Formula	Symmetry	Case	Functional	Remark	Result	measured
ZrCr2CN2	I4mm	under biaxial strain of -1.2% in the (001) plane	PET-OMat-S (machine-learned potential)	-	energy relative to the unstrained structure 3.862 meV atom⁻¹; mean biaxial stress (tension positive) -4.967 GPa	-
ordered AlAs0.25Sb0.75	I-42m	under biaxial strain of -1.2% in the (001) plane	PBEsol	without LO-TO splitting	highest phonon wavenumber at q = 0 (without LO–TO splitting) 354 cm^-1	-
Ni3Ag3Sn2	Pm	+3% biaxial strain in the (001) plane, other dimensions held	PBEsol	-	average DOS within approximately ±0.2 eV of the Fermi level 0.548 states/eV per atom; energy relative to the unstrained structure 22.66 meV atom⁻¹; mean biaxial stress (tension positive) 7.231 GPa	-
GeC	P3m1	-	GFN1-xTB (tight binding)	-	lowest ω_opt(Γ) (< 0 if imaginary) 87.41 cm^-1	-
SnSi5C6	P3m1	-	PBE	-	calculated Eg^dir 2.448 eV	-
B11 ZrAg	P4/nmm	-	rev-vdW-DF2	doubtful: it includes the strain energy of another functional's geometry	E_f -0.1 eV per atom	-
HgCd2S2Se	P3m1	under biaxial strain of -0.8% in the (0001) plane	PET-MAD-S 1.6 (machine-learned potential)	-	energy relative to the unstrained structure 0.945 meV atom⁻¹; mean biaxial stress (tension positive) -0.699 GPa	-
Bi3TlSc2	P-6m2	-	PET-OMat-S (machine-learned potential)	-	bulk modulus B 33 GPa	-
NiPtCoMn	Pmmm	-	PBEsol	doubtful: it includes the strain energy of another functional's geometry	E_f -0.1 eV per atom	-
rock-salt ScP	Fm-3m	-	PBE	-	crystallographic density Dx 3.359 g/cm3; mean nearest-neighbor separation 2.657 Å; cell parameter a 5.315 Å; average of the 6 shortest interatomic distances from the P site 2.657 Å	density 3.28 g/cm³ (X-ray), a = 5.312 Å (X-ray diffraction)
Ti4AlCN4	R3m	-	PW91	-	average volume per atom 10 Å3/atom	-
hexagonal TiB2	-	-	PBEsol+SOC	-	average DOS within approximately ±0.2 eV of the Fermi level 0.125 states/eV per atom	-
InScO3	P6_3/mmc	at the lattice parameters of ScGaO3	PBE0	-	calculated band gap Eg 5.0 eV	-
TiZrPb2O6	P4/mcc	-	LDA+U	doubtful: it includes the strain energy of another functional's geometry	energy relative to the ordered I4/m structure 12.74 meV atom⁻¹	-
MoTaV2S8	P-6m2	under biaxial strain of +0.75% in the (0001) plane	PBE+D3(BJ)	-	average volume per atom 18 Å3/atom	-
gamma-Si3N4	Fd-3m	-	r2SCANh	-	calculated band gap Eg 4.8 eV	band gap 5.05 eV
C15 ZrV2	Fd-3m	-	PBE	-	average volume per atom 17 Å3/atom	volume 17.23 Å³/atom (diffraction)
Ni5PdCoFe7	P4mm	under biaxial strain of -1% in the (001) plane	PBEsol	-	average DOS within approximately ±0.4 eV of the Fermi level 0.925 states/eV per atom; spin polarization near EF -25.88 %; largest atomic spin magnetic moment 2.626 μ_B; energy relative to the unstrained structure 1.696 meV atom⁻¹; mean biaxial stress (tension positive) -2.265 GPa	-
PbSnGeTe4	-	sheet	PBEsol	-	cell parameter a 4.180 Å; mean nearest-neighbor separation 2.932 Å; geometric thickness (center to center of the outermost atoms) 11.04 Å	-
FeMnC2O6	R-3	-	PBEsol	-	average volume per atom 10 Å3/atom	-
WTiLiO5	Amm2	-1.5% [001] uniaxial strain	PBEsol	doubtful	average DOS within approximately ±0.4 eV of the Fermi level 0.303 states/eV per atom	-
Cd3F2Br4	I4/mmm	-	GLLB-SC	-	calculated Eg^dir 3.322 eV	-
Ni2PtFe	Cmmm	-	PBEsol	-	cell parameter a 5.122 Å; b lattice parameter 7.164 Å; unit cell dimension c 2.616 Å; crystallographic density Dx 12.74 g/cm3; mean nearest-neighbor separation 2.561 Å	-
SnMgO2	Pmm2	Pmm2 ordering, 75% unlike pairs	MACE-MPA-0+D3(BJ) (machine-learned potential)	doubtful: it relaxed to a cell whose proportions differ from the given one's by over 8%	energy relative to the ordered Imma structure 12.71 meV atom⁻¹	-